Calculated properties

Crystal  Space group  Case  Functional  Remark  Volume [Å³ per atom]  expt.
Ca2SiTe4  I-42m  -  PET-MAD-S 1.6 (machine-learned potential)  -  42  -
GaAsO3  R3m  -  r2SCAN  -  12  -
body-centered tetragonal indium metal  -  -  PET-OMat-S (machine-learned potential)  -  27  volume = 25.49 Å³/atom (diffraction)
NbNi4Ga  C2/m  -  HSE06  doubtful: it relaxed to a cell whose proportions differ from the given one's by over 8%  12  -
KAgSe  Cmcm  -  PBEsol  -  29  KAgSe (P4/nmm): volume = 25.84 Å³/atom (diffraction)
Cu2PbCl6  R3  -  HSE06+D3(BJ)  -  23  -
HfTa2O4  I4_1/amd  -  HISS  -  11  -
In4Ga3AlSb8  P-4m2  -  PBEsol  -  32  -
In2Al3AsBi4  R3m  -  HSE06  -  32  -
Na2TlNbO4  I-42m  -2% biaxial strain in the (001) plane  LDA  -  15  -
MgCd2HgS4  Pm  -  OFR2  -  24  -
Mg3NBi  Pm-3m  -  TM  -  17  -
Zn4CdS2Te3  Cm  -  PBEsol  -  25  -
Ba2Cu2Cd2S5  C2/m  -  HSE06  -  23  -
Sc2CoRu2Ir  C2/m  -  MACE-MPA-0 (machine-learned potential)  -  16  -
TaWV2C4  P2/m  -  PET-OMat-S (machine-learned potential)  -  10  -
NaAlGe  F-43m  -  r2SCAN  -  21  NaAlGe (P4/nmm): volume = 21.46 Å³/atom (diffraction)
NiPt3Al8  Pm-3m  -  MS-B86bl  -  17  -
SrMg2Se3  Immm  -  HSE06  -  24  -
Si2C3  I-4m2  at 10 GPa  GFN1-xTB (tight binding)  -  10  -
KBiSSe  R3m  -  SCAN+rVV10  -  28  -
HfZn7  Fm-3m  -  HSE06  -  16  -
MgAg2Al2  C2/m  +3.6% biaxial strain in the (001) plane  PBEsol  -  18  -
AlB2N3  P3m1  at 2.5 GPa  LDA  -  7  -
Co2GaAl  Fm-3m  -  PET-OMAD-S (machine-learned potential)  -  11  -
Zn4SSe3  Cm  -  PBEsol  -  22  -
NbVF6  I4/mmm  -  r2SCAN  -  16  -
TiFe2Cr  P4/mmm  -  MACE-MPA-0 (machine-learned potential)  -  12  -
Y2ScInN4  Cmmm  -2% uniaxial strain along [010]  optB88-vdW  -  14  -
Ga5N2As3  R3m  -  PBEsol  -  18  -
K2AgYI6  R3  -  PET-MAD-S 1.6 (machine-learned potential)  -  42  -
MgCd2ZnSe4  R3m  -  LDA  -  25  -